Calculated properties

GGA-PBE predicts that La4N2Se3 in Pnnm has a lattice constant a of 7.196 Å, a lattice constant b of 15.94 Å, a lattice constant c of 4.127 Å, a density of 5.755 g/cm³, a mean distance to the nearest neighbour of 2.626 Å and a shortest distance between two atoms of 2.372 Å.

PBE+D3(BJ) gives SeS in P2, monoclinic a lattice constant a of 4.765 Å, a lattice constant b of 4.134 Å and a lattice constant c of 7.359 Å.

r²SCAN predicts that antimony replacing tantalum (Sb(Ta)) in TaNbVN3 in P3m1, trigonal (1/4 substitution) has a lattice constant a of 2.897 Å, a lattice constant c of 8.501 Å, a mean distance from the doped site to its 6 nearest neighbours of 2.345 Å and a change in volume per atom of 1.589 %.

GGA-PBE gives tin replacing zirconium (Sn(Zr)) in ordered Hf0.6Zr0.4N in C2/m, monoclinic (1/6 substitution) a lattice constant a of 5.598 Å, a lattice constant b of 3.232 Å, a lattice constant c of 13.48 Å, a mean distance from the doped site to its 6 nearest neighbours of 2.406 Å and a change in volume per atom of 1.953 %.

r²SCAN gives Pb2HfTiO6 in I4mm a lattice constant a of 5.671 Å and a lattice constant c of 8.318 Å.

GGA-PBEsol predicts that Ni2TlSe2 in I4/mmm has a lattice constant a of 3.809 Å, a lattice constant c of 13.16 Å, a density of 8.344 g/cm³, a mean distance to the nearest neighbour of 2.534 Å and a shortest distance between two atoms of 2.339 Å. As measured, it has a = 3.866, c = 13.41 Å (diffraction).

r²SCAN predicts that Ag in R-3m, rhombohedral has a lattice constant a of 2.910 Å, a lattice constant c of 21.30 Å, a density of 10.32 g/cm³, a mean distance to the nearest neighbour of 2.901 Å and a shortest distance between two atoms of 2.901 Å. Experimentally, Ag (cubic close-packed, Fm-3m) has a density of 10.5 g/cm³.

PBE+D3(BJ) predicts that CuZnCl4 in P-4m2, tetragonal has a lattice constant a of 3.640 Å and a lattice constant c of 10.58 Å.

GGA-PBEsol predicts that P substituting for Sn in Ge7Sn in P3m1 (1 in 4) has a lattice constant a of 4.078 Å, a lattice constant c of 13.27 Å, a mean distance from the doped site to its 4 nearest neighbours of 2.426 Å and a change in volume per atom of -1.650 %.

GGA-PBEsol predicts that PtCuAl2 in P2_1, monoclinic has a lattice constant a of 4.739 Å, a lattice constant b of 4.878 Å, a lattice constant c of 4.832 Å, a density of 9.297 g/cm³, a mean distance to the nearest neighbour of 2.531 Å and a β of the conventional cell of 91.11 °.

GGA-PBEsol gives a freestanding sheet of HfSe2 a lattice constant a of 3.707 Å, a mean distance to the nearest neighbour of 2.654 Å, a height between the outermost atoms of 3.140 Å and a mean distance from Se to its 3 nearest neighbours of 2.654 Å.

GGA-PBE gives Al substituting for Ge in Ge2Si3O10 in C2 (1 in 4) a lattice constant a of 10.55 Å, a lattice constant b of 10.47 Å, a lattice constant c of 7.905 Å, a mean distance from the doped site to its 4 nearest neighbours of 1.753 Å and a change in volume per atom of 2.636 %.

GGA-PBEsol predicts that ordered Mg0.4Zn0.6O in I-4m2, tetragonal has a lattice constant a of 3.237 Å and a lattice constant c of 22.65 Å.

r²SCAN predicts that β′-MoO3 has a lattice constant a of 7.190 Å, a lattice constant b of 7.620 Å and a lattice constant c of 10.53 Å. When MoO3 (P21/c) is measured, a = 7.425 Å (neutron powder diffraction, on the paper's own axes).

r²SCAN predicts that tellurium replacing sulfur (Te(S)) (next to 4 Zn) in ordered Hg0.25Zn0.75S0.5Se0.5 in Pmm2, orthorhombic (1/8 substitution) has a lattice constant a of 4.001 Å, a lattice constant b of 4.027 Å, a lattice constant c of 11.51 Å, a mean distance from the doped site to its 4 nearest neighbours of 2.601 Å and a change in volume per atom of 2.455 %.

GGA-PBEsol gives manganese replacing molybdenum (Mn(Mo)) in C15 ZrMo2 (1/16 substitution) a lattice constant a of 7.493 Å, a mean distance from the doped site to its 6 nearest neighbours of 2.596 Å and a change in volume per atom of -1.263 %.

PBE+D3(BJ) predicts that ordered Zr0.5Ti0.5NI in Pmm2, orthorhombic has a lattice constant a of 3.625 Å, a lattice constant b of 4.009 Å and a lattice constant c of 9.128 Å.

r²SCAN gives carbon replacing boron (C(B)) (site 2 of 3) in MoB2 in P6_3/mmc, hexagonal (with 12.5% carbon) a lattice constant a of 2.949 Å, a lattice constant c of 14.42 Å, a mean distance from the doped site to its 3 nearest neighbours of 1.702 Å and a change in volume per atom of -0.810 %.

GGA-PBEsol predicts that antimony replacing tin (Sb(Sn)) (site 2 of 2) in ordered Sn0.2Ge0.8 in Cm, monoclinic (1/6 substitution) has a lattice constant a of 7.194 Å, a lattice constant b of 4.148 Å, a lattice constant c of 17.19 Å, a mean distance from the doped site to its 4 nearest neighbours of 2.643 Å and a change in volume per atom of 0.784 %.

GGA-PBEsol predicts that ZnO in I4/mmm, tetragonal (ε_biaxial = -0.8%, strain plane (001)) has a lattice constant a of 2.998 Å and a lattice constant c of 4.297 Å.

GGA-PBEsol gives MgCo2 in P63/mmc a lattice constant a of 4.755 Å, a lattice constant c of 7.752 Å, a density of 6.221 g/cm³, a mean distance to the nearest neighbour of 2.484 Å and a shortest distance between two atoms of 2.320 Å. Experimentally, it has a = 4.855, c = 7.941 Å (powder X-ray diffraction).

GGA-PBEsol gives CoFe in Cmmm, orthorhombic a lattice constant a of 2.789 Å, a lattice constant b of 3.998 Å, a lattice constant c of 3.957 Å, a density of 8.640 g/cm³, a mean distance to the nearest neighbour of 2.420 Å and a shortest distance between two atoms of 2.420 Å. Experimentally, CoFe (phase not stated) has a density of 8.3 g/cm³ (Permendur, nominal 50% Co).

GGA-PBEsol gives phosphorus replacing oxygen (P(O)) in baddeleyite-type NbNO (with 12.5% phosphorus) a lattice constant a of 4.978 Å, a lattice constant b of 5.123 Å, a lattice constant c of 5.186 Å, a mean distance from the doped site to its 3 nearest neighbours of 2.218 Å and a change in volume per atom of 2.585 %.

GGA-PBEsol gives MnCoGe2 in C2/m, monoclinic a lattice constant a of 11.48 Å, a lattice constant b of 3.835 Å, a lattice constant c of 4.901 Å, a density of 8.247 g/cm³, a mean distance to the nearest neighbour of 2.357 Å and a β of the conventional cell of 104.8 °.

GGA-PBE gives beta-NaFeO2-type ZnGeN2 a lattice constant a of 5.507 Å, a lattice constant b of 6.490 Å, a lattice constant c of 5.246 Å, a density of 5.882 g/cm³, a mean distance to the nearest neighbour of 1.919 Å and a shortest distance between two atoms of 1.873 Å. In experiments on ZnGeN2 (Pna21), a = 5.467, b = 6.446, c = 5.191 Å (powder XRD, on the paper's own axes).

PBE+D3(BJ) gives BiSb3Te6 in Cm, monoclinic a lattice constant a of 15.22 Å, a lattice constant b of 4.256 Å and a lattice constant c of 9.692 Å.

GGA-PBEsol predicts that hcp Ni has a lattice constant a of 2.444 Å, a lattice constant c of 4.019 Å, a density of 9.374 g/cm³, a mean distance to the nearest neighbour of 2.444 Å and a shortest distance between two atoms of 2.444 Å. As measured, it has a = 2.495, c = 4.048 Å (hcp, 298 K). As measured, Ni (fcc, Fm-3m) has a density of 8.9 g/cm³ (298 K).

GGA-PBEsol gives rutile-type IrO2 a lattice constant a of 4.480 Å and a lattice constant c of 3.156 Å. In experiments on IrO2 (P42/mnm), a = 4.499, c = 3.146 Å (rutile).

GGA-PBE predicts that Sb substituting for Se in rock-salt SnSe in Fm-3m (25% Sb) (remark: doubtful: the k-mesh, or the interpolation on it, may be too coarse) has a lattice constant a of 6.091 Å, a mean distance from the doped site to its 6 nearest neighbours of 3.046 Å and a change in volume per atom of 2.211 %.

GGA-PBEsol gives fluorine replacing carbon (F(C)) (next to 2 Hf and 4 Ti) in ordered Hf0.5Ti0.5C in P4/mmm, tetragonal (1/16 substitution) a lattice constant a of 3.179 Å, a lattice constant c of 4.455 Å, a mean distance from the doped site to its 6 nearest neighbours of 2.379 Å and a change in volume per atom of 0.885 %.

GGA-PBE gives boron replacing silicon (B(Si)) (site 2 of 2) in ordered Ge1.5Si1.5N4 in C2, monoclinic (1/6 substitution) a lattice constant a of 9.348 Å, a lattice constant b of 6.610 Å, a lattice constant c of 6.579 Å, a mean distance from the doped site to its 4 nearest neighbours of 1.625 Å and a change in volume per atom of -2.441 %.

rev-vdW-DF2 predicts that gallium replacing germanium (Ga(Ge)) in CdI2-type GeI2 (1/9 substitution) has a lattice constant a of 4.233 Å, a lattice constant c of 6.892 Å, a mean distance from the doped site to its 6 nearest neighbours of 3.012 Å and a change in volume per atom of -0.956 %.